Calculated properties

compound	space group	method	V/N [A^3/atom]	lab value
Ni7O8	C2/m	PBE+U	10.1	-
AlNiSc	#62	r2SCAN	15.8	-
FTl	#167	optB86b-vdW	23.9	FTl (Pma2): volume = 21.63 Å³/atom (diffraction)
AlMg2N4Ta	#10	HSE06	9.8	-
AlScSe3	#12	r2SCAN	24.5	-
ordered Zr0.5Ti0.5H2	#123	r2SCAN	8.2	-
NaBe2N2	I4/mcm	r2SCAN	10.5	-
As2Ba3O4	#160	r2SCAN+rVV10	21.6	-
As2KSn2	#194	r2SCAN	28.6	-
H3Yb	#225	r2SCAN	8.1	-
Cl6KVW	#146	r2SCAN+U+rVV10	27.4	-
EuPS3	#14	PBE	23.7	volume = 23.32 Å³/atom (diffraction)